First-principles data

formula	symmetry	case	theory	volume [Å³ per atom]	measured
monoclinic PtCo2NiB4	Pm	-0.5% biaxial strain in the (100) plane	GGA-PBEsol	8.4	-
hexagonal Pd2Ge	P-62m	+1.5% biaxial strain in the (0001) plane	PET-OMAD-S (machine-learned potential)	14.7	-
NdCrO3	Pm-3m	-	PET-OMat-S (machine-learned potential)	11.8	volume 11.77 Å³/atom (diffraction)
rhombohedral scandium orthoaluminate	R32	-2% uniaxial strain along [0001]	PET-OMAD-S+D3(BJ) (machine-learned potential)	9.8	unstrained ScAlO3 (Pnma): volume 9.30 Å³/atom (293 K, diffraction)
pre-perovskite lead(II) titanate	I4/m	-	PBE+U	15.6	volume 14.65 Å³/atom (293 K, diffraction)
hexagonal LaC6	P63/mmc	-	GGA-PBEsol	10.9	-
tetragonal scandium orthotantalate	P-4m2	-	r2SCAN meta-GGA	10.5	-
tetragonal La2CoIn8	P4/mmm	-	r2SCAN meta-GGA	24.8	-
HfSnO4	P-3m1	-2% biaxial strain in the (0001) plane	DFT-LDA	12.6	-
rock-salt aluminum monophosphide	-	-	RPBE	16.6	-
tetragonal PtCuAl4	P4/mmm	-	EAM (force field)	17.4	-
trigonal TaMo2	P-3m1	-	EAM (force field)	16.3	-
monoclinic FeMnB8	P2/m	-	GGA-PBEsol	7.1	-
AlCu	P-6m2	-1% uniaxial strain along [1-100]	GGA-PBEsol	13.2	unstrained AlCu (C2/m): volume 14.03 Å³/atom (diffraction)
cubic Zr3SiO8	P-43m	+2.4% uniaxial strain along [110]	GGA-PBEsol	10.6	-
rhombohedral ordered KCl0.5Br0.5	R-3m	-	GGA-PBEsol	32.8	-
orthorhombic WTa3O8	Pmmm	-	PET-MAD-S 1.6 (machine-learned potential)	11.5	-
hexagonal TaWS4	P-6m2	-	DFT-LDA	17.7	-
rhombohedral ordered NiGe0.125Si0.875	R3	-	GGA-PBEsol	11.4	-
Cd2SeTe	R-3m	-	GGA-PBE	26.3	-
cubic ordered BaTi0.5Zr0.5O3	Fm-3m	-	rigid-ion Morse (force field)	13.7	-
hexagonal Zr3Al3C5	P63/mmc	-	r2SCAN meta-GGA	12.2	-
monoclinic PtNi3SiGe3	Pm	-	MACE-MPA-0 (machine-learned potential)	14.1	-
hexagonal CdAl2SnO6	P-6m2	-	DFT-LDA	11.9	-
IrCo2Ni	P4/mmm	at 8 GPa	GGA-PBE	11.6	-
orthorhombic GeSi2O6	C222	at 12 GPa	MACE-MPA-0 (machine-learned potential)	13.5	-
cubic Laves phase HfV2	-	-	GGA-PBE	16.3	volume 16.97 Å³/atom (diffraction)
Cd6Se5Te	Cm	+1.6% biaxial strain in the (100) plane	DFT-LDA	28.6	-
tetragonal ordered W0.5Mo0.5O3	P4mm	at 3 GPa	PET-MAD-S 1.6 (machine-learned potential)	13.7	-
tetragonal YbSnWO6	P4mm	-	LDA+U	13.0	-
tetragonal ordered Ge2.5Si0.5N4	I-4	-3% biaxial strain in the (100) plane	PET-OMAD-S+D3(BJ) (machine-learned potential)	10.6	-
Ni2GeSi	Pmn21	+2% uniaxial strain along [010]	PET-OMat-S (machine-learned potential)	12.9	-